DFT results

Task: estimate the LDA result for cubic RbGaO2 [Fd-3m, no. 227] ((001) plane strained biaxially by +2%).
Answer: mean atomic volume 17.9 Å³/atom

Task: estimate the r²SCAN result for chalcopyrite ZnGeP2.
Answer: orientationally averaged effective hole mass (harmonic average) 0.210 m_e
Experiment gives it a hole mass of 0.5 m_e (260 to 430 K, transport).

Task: estimate the PBE result for tetragonal YAlN2 [P4/mmm, no. 123] (under 3 GPa pressure).
Answer: incompressibility 186 GPa

Task: estimate the r²SCAN result for monoclinic CsLuC2O6 [C2/c, no. 15] (+1% [100] uniaxial strain).
Answer: mean atomic volume 15.3 Å³/atom

Task: estimate the MACE-MPA-0+D3(BJ) (machine-learned potential) result for hexagonal K2Hg2AsSb [P-6m2, no. 187].
Answer: Voigt–Reuss–Hill shear modulus 15.34 GPa, aggregate Young's modulus Y (VRH) 38.74 GPa, elastic stiffness constant C11 75.90 GPa, elastic stiffness constant C12 39.96 GPa, elastic stiffness constant C13 12.35 GPa and elastic stiffness constant C33 22.66 GPa

Q: What does r²SCAN give for monoclinic Cs2Sb2Co2O7 [C2/m, no. 12]?
A: The maximum site-projected spin moment is 2.870 Bohr magnetons.

Task: estimate the PBE result for orthorhombic Ta2Ni3P4 [Cmce, no. 64].
Answer: E_f -0.41 eV atom⁻¹

Q: What does r²SCAN give for hexagonal LiPt [P-6m2, no. 187]?
A: The near-Fermi-level density of states (DOS, window half-width ≈ 0.2 eV) is 0.292 states/eV per atom and the mean Fermi velocity ⟨v_F⟩ is 9.167 10⁵ m/s.

Task: estimate the PBEsol result for monoclinic SrCaHg4Bi4 [P2/m, no. 10].
Answer: mean atomic volume 27.6 Å³/atom

Task: estimate the MACE-MPA-0 (machine-learned potential) result for ZrZn2Al [P4/mmm] (on the lattice of ZrZn2Ga).
Answer: Voigt–Reuss–Hill shear modulus 76.15 GPa, aggregate Young's modulus Y (VRH) 187.8 GPa, elastic stiffness constant C11 204.4 GPa, elastic stiffness constant C12 94.82 GPa, elastic stiffness constant C13 69.70 GPa and elastic stiffness constant C33 182.9 GPa

Q: What does TPSS give for hexagonal ReB2 [P63/mmc, no. 194]?
A: The near-Fermi-level density of states (DOS, window half-width ≈ 0.2 eV) is 0.216 states/eV per atom.

Q: What does LDA (VWN) give for tetragonal ordered CaTe0.5Se0.5 [P4/nmm, no. 129]?
A: The theoretical energy gap is 1.31 eV.

Q: What does EAM (force field) give for TiTaW6 [Pmmm]?
A: The Voigt–Reuss–Hill shear modulus is 128.1 GPa, the aggregate Young's modulus Y (VRH) is 330.1 GPa, the ν (Hill average) is 0.288, the polycrystalline longitudinal sound velocity is 5.026 km s⁻¹, the shear sound speed (polycrystalline) is 2.742 km s⁻¹ and the θ_D from the mean sound velocity is 359.7 K.

Task: estimate the PBEsol result for LiFeP [P4/nmm] (+3% uniaxial strain along [001]).
Answer: near-Fermi-level density of states (DOS, window half-width ≈ 0.2 eV) 0.523 states/eV per atom, E_strained − E_unstrained 3.553 meV per atom and axial stress under uniaxial loading (tensile positive) 2.879 GPa

Q: What does PBEsol give for Bi3V3N8 [Pm] (remark: doubtful: it includes the strain energy of another functional's geometry)?
A: The E_f is -0.23 eV atom⁻¹.

Task: estimate the PET-MAD-S 1.6 (machine-learned potential) result for monoclinic TaVO5 [P2/m, no. 10].
Answer: mean atomic volume 12.7 Å³/atom
Experiment gives TaVO5 (Pnma) a volume of 16.19 Å³/atom (diffraction).

Q: What does MACE-MPA-0 (machine-learned potential) give for SnSi2O6 [C2] (-1.2% biaxial strain in the (010) plane)?
A: The E_strained − E_unstrained is 1.274 meV per atom and the average in-plane normal stress (+ tensile, − compressive) is -1.162 GPa.

Task: estimate the r²SCAN result for trigonal Al3P2As [P3m1, no. 156] ((0001) plane strained biaxially by -1.6%).
Answer: mean atomic volume 20.8 Å³/atom

Task: estimate the PBE result for Zr3HfO8 [Amm2] (-3% uniaxial strain along [100]).
Answer: distance from zirconium to the furthest atom in its first coordination sphere 2.098 angstrom and mean strain normal to the load axis 1.151 %

Task: estimate the r²SCAN+D3(BJ) result for 2H-SnS2 [P-3m1, no. 164] ((0001) plane strained biaxially by +1%).
Answer: E_strained − E_unstrained 2.158 meV per atom and average in-plane normal stress (+ tensile, − compressive) 1.570 GPa

Task: estimate the GFN1-xTB (tight binding) result for InGaAlP3 [P3m1] (+2.25% biaxial strain in the (11-20) plane, other dimensions held).
Answer: E_strained − E_unstrained 11.59 meV per atom and average in-plane normal stress (+ tensile, − compressive) 3.402 GPa

Task: estimate the MACE-MPA-0 (machine-learned potential) result for trigonal LaTiAl2O6 [P-3m1, no. 164].
Answer: mean atomic volume 11.7 Å³/atom

Q: What does PBEsol give for orthorhombic Nb2SiS [Imm2, no. 44]?
A: The E_f is -0.83 eV atom⁻¹.

Q: What does PBE give for rhombohedral Ti8C5 [R-3m, no. 166] (under 12 GPa pressure)?
A: The unit cell dimension a is 6.018 angstrom, the c-axis length is 14.52 angstrom, the theoretical density is 4.847 g/cm^3, the avg. NN distance r_NN is 2.085 angstrom, the minimum distance from Ti to its nearest neighbors is 2.077 angstrom and the distance from titanium to the furthest atom in its first coordination sphere is 2.121 angstrom.
Experimentally, Ti8C5 (trigonal ordered, R-3m) at ambient pressure has a = 6.115, c = 14.9 Å.

Task: estimate the PBE result for tetragonal Sr2TiNbO6 [P4/mmm, no. 123].
Answer: near-Fermi-level density of states (DOS, window half-width ≈ 0.2 eV) 0.212 states/eV per atom

Task: estimate the PBE result for monoclinic Mg3Al2N4 [C2/c, no. 15].
Answer: mean atomic volume 11.1 Å³/atom

Q: What does LAK give for niggliite (PtSn) (-1% [0001] uniaxial strain)?
A: The near-Fermi-level density of states (DOS, window half-width ≈ 0.2 eV) is 0.334 states/eV per atom and the mean Fermi velocity ⟨v_F⟩ is 10.93 10⁵ m/s.

Task: estimate the PBE result for Nd3Ni2Sn7 [Cmmm].
Answer: mean atomic volume 24.4 Å³/atom

Q: What does PBE give for rhombohedral ZnSiO3 [R32, no. 155] (+4.5% [11-20] uniaxial strain)?
A: The theoretical energy gap is 2.97 eV.

Q: What does PBE+D3(BJ) give for monoclinic Ag2P2S3Te3 [Cm, no. 8] (remark: doubtful: the gap is so narrow that the bands may be inverted)?
A: The orientationally averaged effective hole mass (harmonic average) is 0.273 m_e.

Q: What does PET-MAD-S 1.6 (machine-learned potential) give for a two-dimensional crystal of ordered In0.5Ga0.5Te?
A: The average in-plane Young's modulus of the sheet is 48.88 N/m.

Task: estimate the PBE+D3(BJ) result for trigonal SnSTe [P3m1, no. 156] (+3% [0001] uniaxial strain).
Answer: theoretical energy gap 0.00 eV